## dhcp Pd (space group P63/mmc), -1.6% uniaxial strain along [11-20]
r²SCAN results
remark: without LO-TO splitting
highest-frequency Γ mode without LO–TO splitting: 219 cm^-1

## Ta3Cr2 (space group I4/mmm), on the lattice of Ta3Mo2
HSEsol results
remark: without LO-TO splitting
highest-frequency Γ mode without LO–TO splitting: 258 cm^-1

## tetragonal Cd2SeTe (space group I-42d), 2 GPa
LDA results
remark: without LO-TO splitting
highest-frequency Γ mode without LO–TO splitting: 211 cm^-1

## orthorhombic MgZr3N (space group Pmmm)
HSE06 results
remark: without LO-TO splitting
highest-frequency Γ mode without LO–TO splitting: 588 cm^-1

## rhombohedral Sb2S2Te (space group R-3m)
PBEsol+D3 results
remark: without LO-TO splitting
highest-frequency Γ mode without LO–TO splitting: 266 cm^-1

## tetragonal RuCo8 (space group I4/mmm)
r²SCAN results
remark: without LO-TO splitting
highest-frequency Γ mode without LO–TO splitting: 277 cm^-1

## cubic MgY3N (space group Pm-3m), -3% equibiaxial strain in (001)
PBEsol results
remark: without LO-TO splitting
highest-frequency Γ mode without LO–TO splitting: 416 cm^-1

## orthorhombic InAl3P2As2 (space group Amm2)
PBEsol results
remark: without LO-TO splitting
highest-frequency Γ mode without LO–TO splitting: 405 cm^-1

## chalcostibite CuSbS2 (space group Pnma)
r2SCAN+D3(BJ) results
remark: without LO-TO splitting
highest-frequency Γ mode without LO–TO splitting: 350 cm^-1
expt.: CuSbS2 (orthorhombic chalcostibite, Pnma): highest zone-centre phonon = 332 cm⁻¹ (film, Raman spectroscopy)

## orthorhombic Sn3SiGe4 (space group Amm2), +0.5% equibiaxial strain in (100)
MACE-MPA-0 (machine-learned potential) results
remark: without LO-TO splitting
highest-frequency Γ mode without LO–TO splitting: 297 cm^-1

## trigonal Hf2Zr2CN3 (space group P-3m1)
SevenNet-0 (machine-learned potential) results
remark: without LO-TO splitting
highest-frequency Γ mode without LO–TO splitting: 601 cm^-1

## rhombohedral Ga5As4Sb (space group R3m)
GFN1-xTB (tight binding) results
remark: without LO-TO splitting
highest-frequency Γ mode without LO–TO splitting: 244 cm^-1

## orthorhombic Zr2TaN3 (space group Immm), in the Zr2VN3 lattice
PBEsol results
remark: without LO-TO splitting
highest-frequency Γ mode without LO–TO splitting: 591 cm^-1

## rhombohedral SrPdH2 (space group R-3m)
PET-OMat-S (machine-learned potential) results
remark: without LO-TO splitting
highest-frequency Γ mode without LO–TO splitting: 1823 cm^-1

## tetragonal Ta2Ni4Al3Ga3 (space group I4/mmm)
r²SCAN results
remark: without LO-TO splitting
highest-frequency Γ mode without LO–TO splitting: 336 cm^-1

## rhombohedral HfTiOS (space group R3m)
PBEsol results
remark: without LO-TO splitting
highest-frequency Γ mode without LO–TO splitting: 409 cm^-1